Computed values

According to DFT (PBE), CNa4OTe6 (P-62m) has an average volume per atom of 29.6 A^3/atom. At the SevenNet-0 (machine-learned potential) level, rock-salt SrSe (Fm-3m) shows an average volume per atom of 31.3 A^3/atom. As measured, it has a volume of 30.23 Å³/atom (diffraction). At the MACE-MPA-0 (machine-learned potential) level, LiPtGaCl6 (lithium platinum gallium chloride) (P-31c) shows an average volume per atom of 21.2 A^3/atom. According to DFT (PBE), Ga2NP (P3m1) has an average volume per atom of 16.1 A^3/atom. According to PET-OMat-S (machine-learned potential), BiIn5Sb4 (Imm2) has an average volume per atom of 37.2 A^3/atom. At the DFT (PBE) level, BaYAs (barium yttrium arsenide) (I4/mmm) shows an average volume per atom of 29.1 A^3/atom. At the PET-OMAD-S (machine-learned potential) level, Sn3Si5 (tin silicide) (P3m1) shows an average volume per atom of 24.8 A^3/atom. At the DFT (PBE) level, TaNbN (tantalum niobium nitride) (Cm) shows an average volume per atom of 13.5 A^3/atom. According to DFT (PBE), C3Si2Ta (P3m1) (biaxial ε∥ = +1%, (11-20) plane) has an average volume per atom of 12.0 A^3/atom. According to DFT (PBEsol), Sc2In2GaN5 (scandium indium gallium nitride) (R3m) (biaxial ε∥ = -0.5%, (0001) plane) has an average volume per atom of 11.3 A^3/atom. According to PET-MAD-S 1.6 (machine-learned potential), bismuth oxyselenide (I4/mmm) has an average volume per atom of 18.6 A^3/atom. Experiment gives it a volume of 18.49 Å³/atom (diffraction). At the vdW-DF2 level, cuprostibite (dicopper antimonide) (uniaxial strain ∥ [110]: -1.5%) shows an average volume per atom of 19.0 A^3/atom. As measured, unstrained Cu2Sb (P4/nmm) has a volume of 16.28 Å³/atom (diffraction).